Simulation summary

lead diselenide (space group I4/mcm, no. 140), [100] axis strained uniaxially by +1.5% | optPBE-vdW (remark: without LO-TO splitting) | top zone-centre optical mode: 247 cm^-1
platinum palladium germanide PtPdGe4 (space group P4/mmm, no. 123), cell parameters taken from PtPdSn4 | DFT-PBEsol (remark: without LO-TO splitting) | top zone-centre optical mode: 109 cm^-1
ZrAgZn2 intermetallic (space group Fm-3m, no. 225) | DFT-PBEsol (remark: without LO-TO splitting) | top zone-centre optical mode: 215 cm^-1
copper indium gallium telluride Cu2InGaTe4 (space group I-42m, no. 121) | DFT-PBEsol (remark: without LO-TO splitting) | top zone-centre optical mode: 213 cm^-1
VCu intermetallic (space group P4/nmm, no. 129), under 16 GPa pressure | CHGNet 0.3.0 (machine-learned potential) (remark: without LO-TO splitting) | top zone-centre optical mode: 308 cm^-1
CrMn2Ni (space group P4/mmm), +0.75% uniaxial strain along [100] | DFT (r2SCAN) (remark: doubtful; without LO-TO splitting) | top zone-centre optical mode: 255 cm^-1
Al5In2As4Sb3 (space group R3m, no. 160) | MACE-MPA-0 (machine-learned potential) (remark: without LO-TO splitting) | top zone-centre optical mode: 341 cm^-1
hafnium ruthenium cobalt silicide HfRuCoSi (space group F-43m, no. 216) | hybrid DFT (HSE06) (remark: without LO-TO splitting) | top zone-centre optical mode: 244 cm^-1
Pb2SeTe (space group Pmm2, no. 25), [010] axis strained uniaxially by +0.8% | DFT (LDA) (remark: without LO-TO splitting) | top zone-centre optical mode: 94 cm^-1
cobalt hafnium silicide Co2HfSi2 (space group I4/mmm, no. 139) | MACE-MPA-0 (machine-learned potential) (remark: without LO-TO splitting) | top zone-centre optical mode: 484 cm^-1
copper(II) sulfate (space group I-4, no. 82) | DFT (r2SCAN) (remark: doubtful: the cells may be in different spin or electronic states, so their differences needn't come from the stated change; without LO-TO splitting) | top zone-centre optical mode: 1063 cm^-1 [lab value: CuSO4 (Pnma): highest zone-centre phonon = 1195 cm⁻¹ (powder, Raman)]
MgZnO2 (space group R3m), at 2.5 GPa | DFT-PBEsol (remark: without LO-TO splitting) | top zone-centre optical mode: 556 cm^-1